Calculated properties

FeCo2Si (Fm-3m) | GGA-PBEsol | V/N: 10.7 A^3/atom
CdMgAt₄ (I-4), 3 + 3 superlattice | HSE | V/N: 48.6 A^3/atom
Co₆TiTa (P4/nmm), 2 + 2 superlattice | EAM (force field) | V/N: 12.5 A^3/atom
NaScS2 (P3m1) | r²SCAN | V/N: 20.3 A^3/atom
AuPdV (Pmmn), 2 + 2 superlattice | r²SCAN | V/N: 15.0 A^3/atom
B2 RuV (Pm-3m) | GGA-PBEsol | V/N: 13.1 A^3/atom; vs measured: volume 13.37 Å³/atom (diffraction)
In₂SeS (P4/mmm), 1 + 1 superlattice | HSE | V/N: 23.7 A^3/atom
ZrSrAs₂ (P6₃/mmc) | GGA-PBEsol | V/N: 24.1 A^3/atom
ZnAlAu (P4/mmm), 4 + 4 superlattice | GGA-PBEsol | V/N: 17.9 A^3/atom
Cs₄Cd₄P₂BiSb (P4mm), 1 + 1 superlattice | r²SCAN | V/N: 33.9 A^3/atom
Ni₄Mn₂NbTa (P4/mmm), 1 + 1 superlattice | rSCAN | V/N: 12.7 A^3/atom
HfAuGa (F-43m) | r²SCAN | V/N: 20.0 A^3/atom
NbZrBa₂O₆ (P4/mmm), 1 + 1 superlattice | MACE-MPA-0 (machine-learned potential) | V/N: 14.9 A^3/atom
Mg₂STe (I-42d) | HSE | V/N: 27.6 A^3/atom
Al₂SbAs (Cmmm), 3 + 3 superlattice | HSE | V/N: 27.2 A^3/atom
GaAlCuAgSe₂Te₂ (C2), 1 + 1 superlattice | GGA-PBEsol | V/N: 25.5 A^3/atom